Calculated properties

formula; symmetry; system; measured; method; V/N [A^3/atom]
orthorhombic Al2Ti; Cmmm; -; volume 16.09 Å³/atom (diffraction); PET-OMat-S (machine-learned potential); 16
orthorhombic AgCo4; Immm; -; -; MACE-MPA-0 (machine-learned potential); 13
orthorhombic MgCa2PAs; Cmc21; -; -; PET-OMAD-S (machine-learned potential); 24
Mg3S2Se; Immm; -; -; OFR2; 18
monoclinic In2Ga3N4Sb; Cm; -; -; r2SCAN meta-GGA; 16
tetragonal In3Hg2Au3Te8; P-4; -; -; DFT (PBEsol); 33
zincblende CdTe; -; -; volume 34.01 Å³/atom (diffraction); PET-OMat-S (machine-learned potential); 36
hexagonal LaMg3; P63/mmc; -; LaMg3 (Fm-3m): volume 26.16 Å³/atom (diffraction); DFT (PBEsol); 27
monoclinic InAl3Ca2O8; Pm; -; -; r2SCAN meta-GGA; 11
tetragonal Li2NaKTe2; P4mm; -; -; WC; 27
VMoN; P4/nmm; -; -; optB86b-vdW; 11
rhombohedral Si2GeSn; R3m; external pressure of 4 GPa; -; OFR2; 23
Y3NiLi2Al3; P-62m; -; -; DFT (PBEsol); 20
tetragonal Sr4As2O; I4mm; -; -; DFT (PBEsol); 27
ε-Ag3Sn; Pmmn; +2% biaxial strain in the (001) plane; unstrained Ag3Sn (Pmmn): volume 18.49 Å³/atom (diffraction); MACE-MPA-0 (machine-learned potential); 20
orthorhombic GaIn4As5; Imm2; -; -; PET-OMAD-S (machine-learned potential); 27
orthorhombic AgPdNb4; Cmmm; -; -; MACE-MPA-0 (machine-learned potential); 17
trigonal HgCd5S6; P3m1; -; -; r2SCAN meta-GGA; 26
tetragonal InAlZr8; P4/m; -; -; HSE06 hybrid DFT; 22
CaMgRh2Ge2; P-3m1; -; -; DFT-LDA; 17
open-framework Si (Si24); -; uniaxially strained by -1.6% along [010]; unstrained Si (Fd-3m): volume 20.02 Å³/atom (298 K, diffraction); GFN1-xTB (tight binding); 24
rhombohedral Sn2Pb2SeTe3; R3m; +0.5% (0001) biaxial strain; -; PBEsol0; 31
WIr3; Pm-3m; -; WIr3 (P63/mmc): volume 14.35 Å³/atom (diffraction); DFT (PBEsol); 14
trigonal BiSBr; P3m1; -; BiSBr (Pnma): volume 26.00 Å³/atom (diffraction); HSE06+D3; 31
hexagonal BaF2; P63/mmc; -; BaF2 (Fm-3m): volume 19.86 Å³/atom (diffraction); r2SCAN meta-GGA; 17
tetragonal AgPt2Hf; P4/mmm; -; -; DFT (PBEsol); 17
Ca2AuIn; P4/mmm; -; -; rev-vdW-DF2; 26
Rb2PbCd2Se4; C2/m; +2% uniaxial strain along [010]; -; r2SCAN+rVV10; 31
cubic YKFr2I6; Fm-3m; -; -; DFT-LDA; 46
monoclinic BaTeO3; P21/m; -; volume 18.76 Å³/atom (diffraction); PET-OMAD-S (machine-learned potential); 18
CuAu-ordered GaInSb2; P-4m2; -; -; BLYP; 36
rhombohedral Sc2MgO; R-3m; -; -; HSE06 hybrid DFT; 17